{"formula": "monoclinic AuAlMo2O8", "sg": "P2", "xc": "GGA-PBE", "mean bond length between the Au site and its 6 nearest neighbours [Å]": 2.288}
{"formula": "chromatite (calcium chromate(VI))", "case": "+1.5% biaxial strain in the (001) plane", "xc": "GGA-PBE", "ε_s": 9}
{"formula": "rock-salt YAs", "sg": "Fm-3m", "case": "at 1.5 GPa", "xc": "GGA-PBE", "remark": "without LO-TO splitting", "top zone-centre optical mode [cm^-1]": 185}
{"formula": "orthorhombic strontium titanium trioxide (SrTiO3)", "sg": "Amm2", "case": "+1.5% uniaxial strain along [001]", "xc": "rigid-ion Morse (force field)", "remark": "doubtful", "total energy per atom referenced to zero strain [meV atom⁻¹]": 2.066, "tension-positive uniaxial stress [GPa]": 3.636}
{"formula": "hexagonal ScHf4AlN2", "sg": "P-6m2", "xc": "GGA-PBEsol", "mass density [g cm⁻³]": 10.38, "nearest-neighbor distance averaged over all atoms [Å]": 2.432, "unit cell dimension a [Å]": 3.186, "unit-cell parameter c [Å]": 14.81, "mean bond length between the Hf site and its 3 nearest neighbours [Å]": 2.228}
{"formula": "Co2Ni2SiGe3", "sg": "Pm", "xc": "LAK", "D(E) averaged from about 0.2 eV below to about 0.2 eV above E_F [states/eV per atom]": 0.242}
{"formula": "argutite (germanium(IV) oxide)", "lab value": "band gap = 4.68 eV (rutile, 10 K, optical absorption)", "xc": "vdW-DF-cx", "calculated lowest direct bandgap [eV]": 0.823}
{"formula": "trigonal Ge2Si", "sg": "P3m1", "case": "+0.75% uniaxial strain along [11-20]", "xc": "GGA-PBEsol", "remark": "doubtful: the gap is so narrow that the bands may be inverted", "hole effective mass (harmonic mean over directions) [m₀]": 0.082}
{"formula": "BaPbZr2O6", "sg": "P4/mmm", "case": "+1.5% uniaxial strain along [110]", "xc": "GGA-PBE", "remark": "doubtful", "hole effective mass (harmonic mean over directions) [m₀]": 1.459}
{"formula": "hexagonal Li2ZrMoO4", "sg": "P-6m2", "case": "+3% biaxial strain in the (0001) plane", "xc": "GGA-PBE", "D(E) averaged from about 0.2 eV below to about 0.2 eV above E_F [states/eV per atom]": 0.601}
{"formula": "monoclinic ordered In0.5Ga1.5O3", "sg": "Cm", "lab value": "In0.5Ga1.5O3 (alloy, monoclinic beta-Ga2O3 type (dominant), C2/m): band gap = 4.55 eV (film)", "xc": "HSE06@PBE", "calculated lowest direct bandgap [eV]": 3.301}
{"formula": "rhombohedral PtCu2Al", "sg": "R3m", "xc": "GGA-PBEsol", "D(E) averaged from about 0.2 eV below to about 0.2 eV above E_F [states/eV per atom]": 0.245}
{"formula": "LiBr", "sg": "F-43m", "lab value": "LiBr (rocksalt, Fm-3m): bulk modulus = 23.8 GPa (293 K)", "xc": "RPBE", "K_0 [GPa]": 18}
{"formula": "trigonal CdZn5O6", "sg": "P3m1", "xc": "GGA-PBE", "atomic volume [A^3/atom]": 13}
{"formula": "trigonal Ru2CoNi", "sg": "P3m1", "xc": "GGA-PBEsol", "D(E) averaged from about 0.2 eV below to about 0.2 eV above E_F [states/eV per atom]": 1.227, "spin polarisation in the vicinity of the Fermi level [%]": -22.07, "highest spin magnetic moment among all atomic sites [μB]": 1.556}
{"formula": "Bi5SbSe4Te5", "sg": "Cm", "case": "-1.2% biaxial strain in the (001) plane", "xc": "SevenNet-l3i5+D3(BJ) (machine-learned potential)", "atomic volume [A^3/atom]": 31}
{"formula": "hexagonal Nb2CAl", "sg": "P6_3/mmc", "case": "on the lattice of Nb2CSn", "xc": "GGA-PBE", "D(E) averaged from about 0.2 eV below to about 0.2 eV above E_F [states/eV per atom]": 0.477}
{"formula": "tetragonal BaSrHf2O6", "sg": "P4/mmm", "case": "at 3 GPa", "xc": "GGA-PBE", "conduction-band effective mass [m₀]": 0.48}
{"formula": "orthorhombic Li2BaSi4", "sg": "Ima2", "xc": "HSE03", "calculated electronic band gap [eV]": 1.2}
{"formula": "GeC5", "sg": "P3m1", "case": "+2.4% biaxial strain in the (0001) plane", "xc": "LDA", "calculated electronic band gap [eV]": 1.3}
{"formula": "hexagonal dirubidium telluride (Rb2Te)", "sg": "P6_3/mmc", "case": "at 3 GPa", "xc": "LDA", "(V − V_0)/V_0 [%]": -11.78}
{"formula": "HfGeSi2O8", "sg": "Imm2", "case": "+2% biaxial strain in the (001) plane", "xc": "GGA-PBEsol", "conduction-band effective mass [m₀]": 0.36}
{"formula": "hexagonal Na6SiTe", "sg": "P-6m2", "xc": "WC", "calculated electronic band gap [eV]": 0.0}
{"formula": "rock-salt hafnium(III) nitride", "sg": "Fm-3m", "case": "+3.6% biaxial strain in the (111) plane, other dimensions held", "xc": "PET-OMat-S (machine-learned potential)", "total energy per atom referenced to zero strain [meV atom⁻¹]": 50.21, "mean in-plane normal stress in the tension-positive convention [GPa]": 17.91}
{"formula": "hexagonal ordered Si0.5Sn0.5", "sg": "P6_3mc", "case": "started as P63mc (form 2)", "xc": "PET-MAD-S 1.6 (machine-learned potential)", "atomic volume [A^3/atom]": 27}
{"formula": "polar orthorhombic hafnium(IV) oxide", "sg": "Pca2_1", "case": "+1% uniaxial strain along [100]", "lab value": "unstrained HfO2 (amorphous): band gap = 5.7 eV (electron energy loss spectroscopy)", "xc": "GGA-PBEsol", "calculated electronic band gap [eV]": 4.3}
{"formula": "trigonal ordered W0.5Mo0.5Al5", "sg": "P312", "xc": "revPBE", "remark": "doubtful: it includes the strain energy of another functional's geometry", "formation enthalpy [eV/atom]": -0.2}
{"formula": "trigonal ordered Cd0.5Zn0.5S", "sg": "P3m1", "case": "+1.5% uniaxial strain along [1-100]", "xc": "GGA-PBE", "hole effective mass (harmonic mean over directions) [m₀]": 0.406, "total energy per atom referenced to zero strain [meV atom⁻¹]": 0.839, "tension-positive uniaxial stress [GPa]": 0.905}
{"formula": "Sn3Si5Ge8", "sg": "Cm", "case": "Cm order with 29% unlike pairs", "xc": "GFN1-xTB (tight binding)", "atomic volume [A^3/atom]": 25}
{"formula": "tetragonal TiMoRu2N2", "sg": "P4mm", "xc": "LDA", "D(E) averaged from about 0.2 eV below to about 0.2 eV above E_F [states/eV per atom]": 0.766}
{"formula": "cubic caesium aluminate (CsAlO2)", "sg": "Fd-3m", "case": "+1% biaxial strain in the (001) plane", "xc": "GGA-PBEsol", "total energy per atom referenced to zero strain [meV atom⁻¹]": 0.969, "mean in-plane normal stress in the tension-positive convention [GPa]": 1.028}
{"formula": "monoclinic In6S2Se3Te4", "sg": "Cm", "xc": "PET-OMat-S+D3(BJ) (machine-learned potential)", "formation enthalpy [eV/atom]": -0.4}